Simulation summary

| Formula | Space group | Case | Method | Volume [Å³/atom] | measured |
|---|---|---|---|---|---|
| cadmium mercury sulfide CdHg3S4 | P-43m, No. 215 | biaxial ε_∥ = +3%, (110) plane | r²SCAN | 26.7 | - |
| intermetallic MgAu2Ga | P6_3/mmc, No. 194 | biaxial ε_∥ = +1.5%, (11-20) plane | GGA-PBEsol | 18.3 | unstrained MgAu2Ga (P63/mmc): volume = 17.91 Å³/atom (297 K, diffraction) |
| InAl7As7P | Cm | at 6 GPa | r²SCAN | 21.6 | - |
| WTi2SiC4 | P3m1, No. 156 | - | GGA-PBEsol | 12.2 | - |